Calculated properties

## gamma-Li3PO4
DFT-LDA results
calculated minimum vertical band gap: 6.012 eV
measured: optical gap 8.37 eV (single crystal, 78 K, optical absorption edge at K = 100 cm-1)

## Hf2Sn2S7Se (Cm), biaxial ε_∥ = +1%, (001) plane
DFT (PBEsol) results
average volume per atom: 23.5 Å^3/atom

## PdCo3GeSi3 (R3)
DFT (PBE) results
D(E) averaged from about 0.2 eV below to about 0.2 eV above E_F: 0.444 states/eV per atom

## SrCrO4 (I4_1/amd)
MACE-MPA-0 (machine-learned potential) results
bulk modulus: 55 GPa

## InTe (C2/m)
PBE+D3(BJ) results
cell length a: 12.38 Å
lattice constant b: 4.455 Å
c: 4.714 Å
mass density: 6.593 g/cm^3
average nearest-neighbour interatomic distance: 2.880 Å
β (conventional cell): 110.1 °
measured: InTe (tetragonal, I4/mcm): density 6.29 g/cm³

## ZrNb2CN2 (P3m1)
PET-OMAD-S (machine-learned potential) results
lowest optical-branch frequency at the BZ center (negative for an imaginary mode): 114.1 cm⁻¹

## Co2SiGe (Pmc2_1), uniaxially strained by +1.6% along [100], zero transverse strain
DFT (PBEsol) results
D(E) averaged from about 0.2 eV below to about 0.2 eV above E_F: 0.714 states/eV per atom

## Ti2WGe6 (C222), biaxial ε_∥ = -1.5%, (001) plane
r2SCAN+rVV10 results
D(E) averaged from about 0.2 eV below to about 0.2 eV above E_F: 0.295 states/eV per atom

## W3MoSe8 (P-6m2)
DFT-LDA results
calculated minimum vertical band gap: 1.278 eV

## hexagonal CdS
DFT (PBEsol) results
remark: without LO-TO splitting
ω_max(Γ): 296 cm⁻¹
measured: CdS (F-43m): highest zone-centre phonon 246 cm⁻¹ (film, 4.1 nm, 100 K, in situ resonant Raman)

## Ta2CGe (R-3m), same cell size and shape as Ta2CSi
DFT (PBEsol) results
average nearest-neighbour interatomic distance: 2.306 Å
mean Ge-site bond distance (CN = 12): 2.946 Å

## rock salt SnP, uniaxial [001] strain of -4.5%
DFT (PBEsol) results
mass density: 6.114 g/cm^3
average nearest-neighbour interatomic distance: 2.634 Å
d_min(Sn–first shell): 2.634 Å
longest Sn–X distance (X = first-shell neighbor): 2.778 Å
average strain perpendicular to the loading direction: 0.717 %
measured: SnP (NaCl type, Fm-3m): density 5.86 g/cm³ (high-pressure phase quenched to ambient, powder X-ray diffraction)

## AgAl (Pm), +3% equibiaxial strain in (001), other strain components zero
PET-OMAD-S (machine-learned potential) results
energy difference ΔE with respect to the unstrained lattice: 18.29 meV per atom
average in-plane stress (tensile positive): 5.623 GPa

## GaInNAs (P3m1)
DFT (PBEsol) results
mass density: 6.022 g/cm^3
average nearest-neighbour interatomic distance: 2.131 Å
cell length a: 3.752 Å
c: 6.186 Å
mean In-site bond distance (CN = 3): 2.249 Å

## AlBN2 (P3m1), -2% biaxial strain in the (0001) plane
GLLB-SC results
calculated minimum vertical band gap: 7.198 eV

## Sn3CdO4 (R3m), P = 1 GPa
DFT-LDA results
average volume per atom: 16.8 Å^3/atom

## Hg3ZnS3Se (Pm)
PET-MAD-S 1.6+D3(BJ) (machine-learned potential) results
bulk modulus: 59 GPa

## Ba2NbSnO6 (P4/mmm)
SevenNet-l3i5 (machine-learned potential) results
bulk modulus: 133 GPa

## Ni3Co3Sn2 (Pmm2)
r2SCAN meta-GGA results
D(E) averaged from about 0.2 eV below to about 0.2 eV above E_F: 0.758 states/eV per atom
spin polarisation near the Fermi level: -43.04 %
highest spin magnetic moment among all atomic sites: 1.543 μ_B

## Ca3WO6 (R-3), P = 4 GPa
DFT (PBEsol) results
volume change: -3.143 %

## wurtzite GaN, +1.5% equibiaxial strain in (0001), other strain components zero
PET-OMat-S+D3(BJ) (machine-learned potential) results
energy difference ΔE with respect to the unstrained lattice: 7.178 meV per atom
average in-plane stress (tensile positive): 6.479 GPa

## NbWV2O8 (Cmm2), -1.2% biaxial strain in the (100) plane
DFT (PBEsol) results
longest V–X distance (X = first-shell neighbor): 2.061 Å
relative change in the (100) interplanar spacing: 0.556 %

## CrNiSe2 (P-3m1), -0.8% uniaxial strain along [1-100]
WC results
total magnetic moment per atom: 0.56 μB/atom

## Ba2ZrHfO6 (P4/mmm), same cell size and shape as Ba2ZrTiO6
DFT (PBEsol) results
electron effective mass m*: 0.46 m₀

## Ba2Na2CS (P-6m2)
DFT (PBEsol) results
calculated minimum vertical band gap: 0.418 eV

## Pb2TiRuO6 (Fm-3m)
DFT-LDA results
calculated bandgap: 0.00 eV

## bcc Sb
DFT (PBEsol) results
D(E) averaged from about 0.2 eV below to about 0.2 eV above E_F: 0.605 states/eV per atom

## Hf4NbN5 (I4/mmm)
RPBE results
remark: doubtful: it includes the strain energy of another functional's geometry
enthalpy of formation: -1.38 eV per atom

## Na2CaZrO4 (P-1)
r2SCAN meta-GGA results
remark: doubtful: it includes the strain energy of another functional's geometry
enthalpy of formation: -2.94 eV per atom

## Sc4AlN5 (C2/m)
r2SCAN+D3(BJ)-ATM results
ε_s: 43.5

## SiGe (Cm), P = 0.5 GPa
MACE-MPA-0 (machine-learned potential) results
average volume per atom: 21.6 Å^3/atom

## Fe2OF3 (Cmcm), biaxial ε_∥ = -0.5%, (001) plane
LDA+U results
remark: not the ground state
D(E) averaged from about 0.4 eV below to about 0.4 eV above E_F: 0.336 states/eV per atom
spin polarisation near the Fermi level: -100 %
highest spin magnetic moment among all atomic sites: 4.063 μ_B